Computed values

1. SbI3 in R-3, on the lattice of AsI3: r2SCAN+D3(BJ) ⟨d_NN⟩ 2.993 Å
2. B2 FeCo in Pm-3m: MACE-MPA-0 (machine-learned potential) bulk modulus 212 GPa; vs lab value: bulk modulus = 188 GPa (300 K)
3. CSi5 in P-6m2: MACE-MPA-0 (machine-learned potential) E_form 0.26 eV/atom
4. β-O2Pb in P4_2/mnm, No. 136, -1% uniaxial strain along [001]: DFT-PBE (remark: without LO-TO splitting) highest-frequency Γ mode without LO–TO splitting 582 cm-1; vs lab value: unstrained O2Pb (P42/mnm): highest zone-centre phonon = 653 cm⁻¹ (Raman)
5. orthorhombic MgO4Zn3 in Pmm2, No. 25, +1.5% biaxial strain in the (001) plane, other dimensions held: BLYP+D3 (remark: doubtful) orientationally averaged effective hole mass (harmonic average) 0.619 m0
6. hexagonal LiNaS2 in P6_3/mmc, No. 194, +1.6% uniaxial strain along [1-100]: DFT-PBE orientationally averaged effective hole mass (harmonic average) 0.725 m0
7. MoSSe in P63mc: PBE+D3(BJ) lowest optical phonon frequency at Γ (imaginary shown as negative) 33.49 cm-1
8. trigonal MnO2Zn in P3m1, No. 156, -1.5% biaxial strain in the (0001) plane: SevenNet-l3i5 (machine-learned potential) strain energy E_s 2.403 meV per atom, avg. in-plane stress (+ = tension) -1.973 GPa
9. cubic Cr4MgNiO8 in F-43m, No. 216: rigid-ion Morse (force field) lowest optical phonon frequency at Γ (imaginary shown as negative) 161.2 cm-1
10. NbRu2Co in P4/mmm: DFT-r2SCAN average volume per atom 13.7 Å3/atom
11. rock-salt YBi in Fm-3m: optB86b-vdW mean density of states in a window of roughly ±0.2 eV centred on E_F 0.150 states/eV per atom, average Fermi velocity 7.225 10⁵ m/s, arithmetic mean of the Voigt and Reuss shear moduli 32.40 GPa, aggregate Young's modulus Y (VRH) 81.89 GPa, c11 143.3 GPa, c12 14.99 GPa
12. orthorhombic CdF4Zn in Cmmm, No. 65, at 12 GPa: GW (G0W0@PBE) calculated E_gap 6.25 eV
13. trigonal AlAs3Ga2 in P3m1, No. 156, +2.4% biaxial strain in the (0001) plane: DFT-r2SCAN strain energy E_s 13.54 meV per atom, avg. in-plane stress (+ = tension) 3.757 GPa
14. rhombohedral AgBiSe2: DFT-PBE calculated E_gap 0.18 eV; vs lab value: AgBiSe2 (P-3m1): band gap = 0.6 eV (at an unstated temperature)
15. monoclinic NbPtS4 in P2/m, No. 10, at 1 GPa: r2SCAN+rVV10 mean density of states in a window of roughly ±0.2 eV centred on E_F 0.601 states/eV per atom
16. cubic BP: r2SCAN+D3(BJ) average volume per atom 11.5 Å3/atom; vs lab value: volume = 11.68 Å³/atom (diffraction)
17. orthorhombic Ge2SSe in Pmn2_1, No. 31: PW91 orientationally averaged effective hole mass (harmonic average) 0.299 m0
18. trigonal S7SeSn2Ti2 in P3m1, No. 156: DFT (LDA) mean density of states in a window of roughly ±0.4 eV centred on E_F 0.450 states/eV per atom
19. tetragonal Cr2NaO4 in I4_1/amd, No. 141, on the lattice of NaMo2O4: MS2 net magnetic moment μ 0.00 Bohr magnetons per atom
20. beta-Br3Ti: PBE+D3(BJ) average volume per atom 27.4 Å3/atom; vs lab value: Br3Ti (R-3): volume = 28.21 Å³/atom (diffraction)
21. monoclinic AgBiHgS3 in Cc, No. 9: PET-OMAD-S (machine-learned potential) bulk modulus 40 GPa
22. tetragonal Pt2Si2Th in I4/mmm, No. 139: PET-OMat-S (machine-learned potential) (remark: without LO-TO splitting) highest-frequency Γ mode without LO–TO splitting 393 cm-1
23. Ga3AlO6 in Cm, +0.75% uniaxial strain along [001]: DFT-PBE effective mass of electrons 0.26 m0
24. TaWMo in Fmm2, +0.8% biaxial strain in the (001) plane: DFT (LDA) average volume per atom 16.0 Å3/atom